At the DFT-PBEsol level, LiCaCrF6 (P-31c) (spins alternating (0001) planes) shows a theoretical density of 3.236 g/cc and a mean nearest-neighbor separation of 1.960 Å.
At the DFT-PBE level, In4N5Y (#71) shows a theoretical density of 7.683 g/cc, a mean nearest-neighbor separation of 2.344 Å, a lattice parameter along the a axis of 3.358 Å, a unit cell dimension b of 4.792 Å, a lattice parameter c of 16.61 Å and an average of the 6 shortest interatomic distances from the In site of 2.368 Å.
According to DFT-PBE, Cu2SSe (#156) has a theoretical density of 5.143 g/cc, a mean nearest-neighbor separation of 2.292 Å, a lattice parameter along the a axis of 3.729 Å, a lattice parameter c of 12.77 Å and an average of the 4 shortest interatomic distances from the Cu site of 2.325 Å.
According to DFT-PBE, NiSb (#216) has a theoretical density of 6.471 g/cc, a mean nearest-neighbor separation of 2.468 Å, a lattice parameter along the a axis of 5.700 Å and a d_min(Ni–any atom) of 2.468 Å. When NiSb (breithauptite, P63/mmc) is measured, the density is 8.23 g/cm³ (specific gravity).
According to DFT-PBEsol, AlFeLa2O6 (#148) has a theoretical density of 7.026 g/cc, a mean nearest-neighbor separation of 2.007 Å, a lattice parameter along the a axis of 5.363 Å, a lattice parameter c of 13.00 Å and an average of the 6 shortest interatomic distances from the La site of 2.567 Å.
According to DFT-PBEsol, SeTeZn2 (#166) has a theoretical density of 6.828 g/cc, a mean nearest-neighbor separation of 2.699 Å, a lattice parameter along the a axis of 3.829 Å, a lattice parameter c of 19.39 Å and an average of the 6 shortest interatomic distances from the Zn site of 2.740 Å.
At the DFT-PBEsol level, Ge3Pt7Si5V (#6) shows a theoretical density of 12.09 g/cc, a mean nearest-neighbor separation of 2.449 Å, a lattice parameter along the a axis of 6.080 Å, a unit cell dimension b of 3.583 Å, a lattice parameter c of 11.19 Å and a β (conventional cell) of 90.34 °.
According to DFT-PBEsol, chalcopyrite GeP2Zn (#122) has a theoretical density of 4.213 g/cc, a mean nearest-neighbor separation of 2.336 Å, a lattice parameter along the a axis of 5.426 Å, a lattice parameter c of 10.71 Å and an average of the 4 shortest interatomic distances from the Zn site of 2.346 Å. Experiment gives GeP2Zn (I-42d) a density of 4.12 g/cm³ (single crystal) and a = 5.46 Å (chalcopyrite, X-ray diffraction).
According to DFT-PBE, CaCdSn2 (#123) has a theoretical density of 6.157 g/cc, a mean nearest-neighbor separation of 3.317 Å, a lattice parameter along the a axis of 4.784 Å, a lattice parameter c of 4.595 Å and an average of the 12 shortest interatomic distances from the Cd site of 3.339 Å.
According to DFT-PBE, half-Heusler PtSbSc has a theoretical density of 9.204 g/cc, a mean nearest-neighbor separation of 2.768 Å, a lattice parameter along the a axis of 6.391 Å and an average of the 8 shortest interatomic distances from the Pt site of 2.768 Å. As measured, it has a = 6.312 Å (powder).
At the DFT-PBE level, InN4Sc3 (#123) shows a theoretical density of 5.315 g/cc, a mean nearest-neighbor separation of 2.246 Å, a lattice parameter along the a axis of 3.224 Å, a lattice parameter c of 9.188 Å and an average of the 6 shortest interatomic distances from the In site of 2.313 Å.
At the DFT-PBEsol level, MgN2Si (#156) shows a theoretical density of 3.061 g/cc, a mean nearest-neighbor separation of 1.788 Å, a lattice parameter along the a axis of 3.089 Å, a lattice parameter c of 5.277 Å and an average first-shell bond length around the Si site of 1.646 Å. When MgN2Si (Pna21) is measured, the density is 3140 kg/m³ (ceramic, 300 K).
According to DFT-PBE, Al2CoPtRu2 (#99) has a theoretical density of 10.44 g/cc, a mean nearest-neighbor separation of 2.550 Å, a lattice parameter along the a axis of 2.915 Å, a lattice parameter c of 9.547 Å and an average of the 13 shortest interatomic distances from the Co site of 2.679 Å.
At the DFT-PBE level, YAlO3 (C2/m) shows a theoretical density of 4.812 g/cc, a mean nearest-neighbor separation of 1.967 Å, a lattice parameter along the a axis of 11.49 Å, a unit cell dimension b of 3.191 Å, a lattice parameter c of 6.178 Å and a β (conventional cell) of 92.75 °. Experimentally, YAlO3 (Pnma) has a density of 5.37 g/cm³ (298 K, Ce-activated).
According to DFT-PBEsol, LaNaTa2O7 (I-4m2) has a theoretical density of 6.551 g/cc, a mean nearest-neighbor separation of 2.033 Å, a lattice parameter along the a axis of 3.885 Å and an average of the 4 shortest interatomic distances from the Na site of 2.339 Å.
At the DFT-PBEsol level, BaHgSb2Sr (#156) shows a theoretical density of 6.435 g/cc, a mean nearest-neighbor separation of 3.166 Å, a lattice parameter along the a axis of 4.882 Å, a lattice parameter c of 8.365 Å and an average first-shell bond length around the Sb site of 3.235 Å.
At the DFT-PBEsol level, InGaN2 (R3m) shows a theoretical density of 6.582 g/cc, a mean nearest-neighbor separation of 1.992 Å, a lattice parameter along the a axis of 3.350 Å, a lattice parameter c of 16.55 Å and an average of the 4 shortest interatomic distances from the N site of 2.060 Å.
At the DFT-PBE level, CSi6Sn (#111) shows a theoretical density of 3.270 g/cc, a mean nearest-neighbor separation of 2.175 Å, a lattice parameter along the a axis of 5.378 Å, a lattice parameter c of 5.255 Å and an average of the 4 shortest interatomic distances from the C site of 2.027 Å.
At the DFT-PBE level, HfO6V2 (#21) shows a theoretical density of 3.353 g/cc, a mean nearest-neighbor separation of 1.799 Å, a lattice parameter along the a axis of 5.646 Å, a unit cell dimension b of 10.30 Å, a lattice parameter c of 6.411 Å and an average of the 4 shortest interatomic distances from the V site of 1.780 Å.
At the DFT-PBEsol level, BaAl2HfO6 (R32) shows a theoretical density of 7.161 g/cc, a mean nearest-neighbor separation of 1.994 Å, a lattice parameter along the a axis of 5.342 Å, a lattice parameter c of 13.11 Å and an average of the 3 shortest interatomic distances from the Hf site of 2.053 Å.
At the DFT-PBEsol level, CuFeMoZn (#99) shows a theoretical density of 9.068 g/cc, a mean nearest-neighbor separation of 2.563 Å, a lattice parameter along the a axis of 2.595 Å, a lattice parameter c of 7.636 Å and an average of the 14 shortest interatomic distances from the Zn site of 2.793 Å.
At the DFT-PBE level, Hf3NbO8 (#10) shows a theoretical density of 8.256 g/cc, a mean nearest-neighbor separation of 2.080 Å, a lattice parameter along the a axis of 4.890 Å, a unit cell dimension b of 3.189 Å, a lattice parameter c of 9.755 Å and a β (conventional cell) of 90.44 °.
At the DFT-PBEsol level, zinc-blende HgTe (uniaxial strain ε = +1.6% along [001]) shows a theoretical density of 7.851 g/cc, a mean nearest-neighbor separation of 2.825 Å, a minimum first-shell distance around Hg of 2.825 Å, a distance from mercury to the furthest atom in its first coordination sphere of 2.825 Å and an average Poisson strain of -0.658 %. Measurements on unstrained HgTe (F-43m) find a density of 8.079 g/cm³ (single crystal, 290 K).
According to DFT-PBEsol, BaO6SrTi2 (#123) has a theoretical density of 5.654 g/cc, a mean nearest-neighbor separation of 2.121 Å, a lattice parameter along the a axis of 3.941 Å, a lattice parameter c of 7.877 Å and an average of the 6 shortest interatomic distances from the Ti site of 1.970 Å.
At the DFT-PBE level, Fe2O8WZr (#38) (remark: not the ground state) shows a theoretical density of 5.068 g/cc, a mean nearest-neighbor separation of 1.855 Å, a lattice parameter along the a axis of 6.436 Å, a unit cell dimension b of 5.965 Å, a lattice parameter c of 8.786 Å and an average of the 6 shortest interatomic distances from the Fe site of 2.092 Å.
At the PBE+D3(BJ) level, HfO2 (#186) shows a theoretical density of 8.808 g/cc, a mean nearest-neighbor separation of 2.098 Å, a lattice parameter along the a axis of 3.239 Å, a lattice parameter c of 8.736 Å and an average of the 3 shortest interatomic distances from the O site of 2.100 Å. When HfO2 (phase not stated) is measured, the density is 10.2 g/cm³.
According to DFT-PBE, Zr6PtGa2 (P-62m) has a theoretical density of 7.846 g/cc, a mean nearest-neighbor separation of 2.850 Å, a lattice parameter along the a axis of 7.926 Å, a lattice parameter c of 3.430 Å and an average of the 6 shortest interatomic distances from the Pt site of 2.720 Å.
At the DFT-r2SCAN level, PbSc2B2O7 (R32) shows a theoretical density of 3.541 g/cc, a mean nearest-neighbor separation of 1.608 Å, a lattice parameter along the a axis of 5.173 Å, a lattice parameter c of 26.15 Å and an average of the 6 shortest interatomic distances from the Pb site of 2.589 Å.
At the DFT-PBE level, C2InV (#156) (ordered P3m1 structure with 10% unlike-atom pairs) shows a theoretical density of 5.691 g/cc, a mean nearest-neighbor separation of 2.055 Å, a lattice parameter along the a axis of 3.496 Å and a lattice parameter c of 20.93 Å.
According to DFT-r2SCAN, NbMo3N4 (P2/m) has a theoretical density of 8.888 g/cc, a mean nearest-neighbor separation of 2.181 Å, a lattice parameter along the a axis of 4.962 Å, a unit cell dimension b of 2.879 Å, a lattice parameter c of 5.712 Å and a β (conventional cell) of 90.11 °.
At the DFT-PBEsol level, Cd6S3Se2Te (#10) shows a theoretical density of 6.555 g/cc, a mean nearest-neighbor separation of 2.678 Å, a lattice parameter along the a axis of 6.981 Å, a unit cell dimension b of 3.940 Å, a lattice parameter c of 9.728 Å and a β (conventional cell) of 90.49 °.
At the DFT-PBE level, CaPdCoSb2 (P-4m2) shows a theoretical density of 6.724 g/cc, a mean nearest-neighbor separation of 2.774 Å, a lattice parameter along the a axis of 4.474 Å, a lattice parameter c of 11.08 Å and an average of the 5 shortest interatomic distances from the Sb site of 2.658 Å.